* (100)-oriented Pd₇B₄ surface (No. 15): r²SCAN surface energy 1.4 J m⁻²
* CsGe₂Ta₈Te₈ (No. 89): r2SCAN+rVV10 mean atomic volume 28 Å³ per atom
* (303̄2)-oriented Zr₃Ni₂Si₃ surface (No. 189), spin polarization neglected: r²SCAN E_vac − E_F 3.9 eV
* MgTiO₂ (No. 194): HSE calculated VBM–CBM gap 1.7 eV
* HoHI₂ (No. 194): r2SCAN+rVV10 bulk modulus B_0 28 GPa
* LaNiGa (No. 129): GGA-PBEsol mean atomic volume 21 Å³ per atom; vs experiment: LaNiGa (P21/c): volume 20.64 Å³/atom (diffraction)
* Li₂MgZn₄TiS₈ (No. 81): r²SCAN mean atomic volume 20 Å³ per atom
* Y₃Ni₁₁ (No. 225), H at an interstitial site: r²SCAN E_bind (single H interstitial) 1.13 eV, excess volume of the cell with one added H atom over the pristine cell -2.7 Å^3, change in total magnetic moment of the cell on adding one H atom -0.79 μ_B
* Ba16Ag16Sb15P (Amm2), no spin: HSEsol heat of formation -0.9 eV atom⁻¹
* ZrSiAs (P4/nmm), (001) surface, slab: large: r²SCAN E_ads(H) from r2SCAN -0.41 eV
* (213̄1)-oriented Pt₂SbP₇F₂₄ surface (No. 160): r2SCAN+rVV10 surface energy 0.1 J m⁻²
* Pt5Cd2AlSi7 (P3m1): r²SCAN mean atomic volume 17 Å³ per atom
* PrRu₂B₂ (No. 70): r²SCAN theoretical density 8.11 g/cc, energy relative to competing phases -72 meV/atom, electronic DOS g(E_F) 0.41 per eV per atom
* Sm5Pt2Sb (I4/mcm), (001) surface, another cut: r²SCAN surface energy 0.8 J m⁻²
* NiAs2 (Pbca): r²SCAN E_form of the lowest-energy stoichiometric antisite pair 2.75 eV
* Zr₂TiO₆ (No. 150): r²SCAN theoretical density 5.11 g/cc, energy relative to competing phases 35 meV/atom, E_coh 7.25 eV atom⁻¹
* antiperovskite Co₃InN: r²SCAN largest atomic magnetic moment 1.09 μ_B, saturation magnetic polarisation J_s 0.69 T, magnitude of the spin polarization at the Fermi level 48 %, energy gain of the FM state over the most stable alternative spin configuration 81 meV per magnetic atom
* ordered Sr₀.₂₅Ca₀.₇₅Se₀.₅S₀.₅ (No. 139): r2SCAN+rVV10 mean atomic volume 25 Å³ per atom
* NH₄Mo₃S₆·NH₃ (No. 2): r2SCAN+rVV10 calculated direct band gap 0.51 eV
* ZnFe2(SeO4)4 (P-1): r2SCAN+U (remark: the magnetic order is undecided) largest atomic magnetic moment 4.03 μ_B, saturation magnetic polarisation J_s 0.11 T, energy gain of the FM state over the most stable alternative spin configuration -2 meV per magnetic atom
* Ta₄GeC₃ (No. 166): r²SCAN mean atomic volume 13 Å³ per atom
* ZnScAlO₄ (No. 160), Co incorporated on the Zn sublattice: the study of a defect (r2SCAN, against HSE06's band edges) ΔH_f of the defect at E_F = E_VBM + E_g/2 in its most favorable growth limit 0.15 eV
* CaCuF4 (I4/mcm): r2SCAN+U heat of formation -3.1 eV atom⁻¹
* L10 Ni₂FeGa (No. 139): r²SCAN largest atomic magnetic moment 3.12 μ_B, saturation magnetic polarisation J_s 1.06 T, magnitude of the spin polarization at the Fermi level 71 %, energy gain of the FM state over the most stable alternative spin configuration 12 meV per magnetic atom; vs experiment: Ni2FeGa (orthorhombic martensite): saturation moment per atom 0.792 μB (5 K)